DFT results

According to HSEsol, trigonal Cd3Hg2S6Zn (#156) has a calculated lowest direct bandgap of 1.212 eV.

According to HSE06, Al2O3 (Pbca) has a calculated lowest direct bandgap of 7.669 eV. When Al2O3 (α, R-3c) is measured, the band gap is 8.8 eV (direct).

According to r2SCAN, a two-dimensional crystal of GeSSe (in the SnSSe lattice) has a calculated lowest direct bandgap of 1.030 eV.

According to DD-r2SCANH, O1-NiO2 (P-3m1) (+1.5% uniaxial strain along [0001]) has a calculated lowest direct bandgap of 2.611 eV.

At the HSE06+D3(BJ) level, monoclinic S5SeTiZr2 (#8) shows a calculated lowest direct bandgap of 1.337 eV and a median optical excitation energy of 4.150 eV.

At the HSE06 level, monoclinic CsNaS2Zn (#15) (-1.5% strain applied along the [100] axis) shows a calculated lowest direct bandgap of 3.537 eV, a direction-averaged hole mass mh (harmonic mean) of 0.870 m_0, an energy difference ΔE with respect to the unstrained lattice of 0.353 meV per atom and a σ (uniaxial, tension positive) of -0.236 GPa.

At the HSE06 level, double perovskite Ca3O6W (+1.2% strain applied along the [100] axis) shows a calculated lowest direct bandgap of 4.816 eV and a median optical excitation energy of 9.588 eV.

According to mBJ, monoclinic MgO6TaV (#8) has a calculated lowest direct bandgap of 3.039 eV.

At the HSE06 level, CdTe (P42/mnm) (+2.25% shear strain between [001] and [110]) shows a calculated lowest direct bandgap of 1.611 eV, a direction-averaged hole mass mh (harmonic mean) of 0.309 m_0, an energy difference ΔE with respect to the unstrained lattice of 0.658 meV per atom and a τ_shear of 0.247 GPa. Measurements on unstrained CdTe (F-43m) find a band gap of 1.44 eV (298 K) and a hole mass of 0.72 mₑ (of the heavy hole).

According to LDA, R-Nb2O5 (C2/m) (-0.75% biaxial strain in the (100) plane) has a calculated lowest direct bandgap of 2.796 eV. When unstrained Nb2O5 (orthorhombic, Pbam) is measured, the band gap is 3.5 eV.

At the LDA level, trigonal GeSeSn2Te2 (#156) (ε_biax = -2% in the (0001) plane) (remark: doubtful: the gap is so narrow that the bands may be crossed or inverted) shows a calculated lowest direct bandgap of 0.353 eV.

According to HSE06, K2SrCd2Te4 (C2/m) (-2.4% biaxial strain in the (010) plane, other dimensions held) has a calculated lowest direct bandgap of 2.013 eV, an energy difference ΔE with respect to the unstrained lattice of 6.301 meV per atom and an average in-plane stress (tensile positive) of -1.090 GPa.

According to AK13, rhombohedral N8Sn5Zr (#166) has a calculated lowest direct bandgap of 1.215 eV.

At the PBE0 level, K2Se5 (C2/m) (at 4 GPa) shows a calculated lowest direct bandgap of 2.317 eV.

According to r2SCAN+D3(BJ)-ATM, monoclinic C6H4BClF3NO2 (#15) has a calculated lowest direct bandgap of 4.197 eV.

According to LC-ωPBE, hexagonal Mg4Nb2O9 (#176) has a calculated lowest direct bandgap of 11.26 eV.

At the M06-SX level, rhombohedral Al5AsGa3Sb7 (#160) shows a calculated lowest direct bandgap of 0.873 eV.

At the HSE06+D3 level, C18H4F4N4S4 (P-1) (at 4.5 GPa) shows a calculated lowest direct bandgap of 2.065 eV and a direction-averaged hole mass mh (harmonic mean) of 1.244 m_0.

At the mBJ level, monoclinic Ge2SeSnTe2 (#8) shows a calculated lowest direct bandgap of 0.681 eV.

At the HSE06+D3 level, triclinic C20H16Br2 (#2) (ε_biax = +0.8% in the (001) plane) shows a calculated lowest direct bandgap of 4.358 eV, an energy difference ΔE with respect to the unstrained lattice of -0.030 meV per atom and an average in-plane stress (tensile positive) of -0.002 GPa.

According to DD-RSH-CAM, rhombohedral GaN4SbSi (#146) has a calculated lowest direct bandgap of 3.792 eV.

According to HSE06, trigonal Ca2CN2H2 (#164) has a calculated lowest direct bandgap of 4.964 eV, a direction-averaged hole mass mh (harmonic mean) of 1.377 m_0, a shear modulus (VRH average) of 23.37 GPa, an aggregate Young's modulus Y (VRH) of 61.79 GPa, a single-crystal elastic constant C11 of 93.83 GPa and a single-crystal elastic constant C12 of 29.51 GPa.

At the rSCAN level, CuBC4N4 (P-43m) shows a calculated lowest direct bandgap of 3.515 eV.

At the Hartree-Fock level, orthorhombic Hg3Se2Te (#36) (-2% strain applied along the [001] axis) shows a calculated lowest direct bandgap of 5.719 eV.

At the HSE06 level, monoclinic CdO3Si shows a calculated lowest direct bandgap of 4.464 eV. As measured, CdO3Si (P21/c) has a band gap of 5.1 eV (powder, 10 K, synchrotron UV-VUV luminescence excitation edge).

According to TPSS, chalcopyrite AgAlS2 (#122) (under an applied pressure of 1 GPa) has a calculated lowest direct bandgap of 2.183 eV. Measurements on AgAlS2 (I-42d) at ambient pressure find a band gap of 3.13 eV (single crystal, room-temperature gap).

According to HSE06, MgCdHgSe3 (C2221) has a calculated lowest direct bandgap of 1.504 eV.

According to HSE06+D3(BJ), orthorhombic C12H4N4S3 (#33) (under an applied pressure of 1.5 GPa) has a calculated lowest direct bandgap of 1.871 eV.

According to TASK, triclinic CH3F2NOS (#2) (under an applied pressure of 0.5 GPa) has a calculated lowest direct bandgap of 7.568 eV.

According to rev-vdW-DF2, triclinic C5H13N3O3 (#2) (ε_biax = -2% in the (001) plane) has a calculated lowest direct bandgap of 3.774 eV.

According to r2SCAN, delafossite CuLaO2 (ε_biax = +1.6% in the (10-10) plane, all other strains zero) has a calculated lowest direct bandgap of 2.802 eV.

According to HSE06, monoclinic Cu2HfK2S4 (#12) has a calculated lowest direct bandgap of 1.087 eV.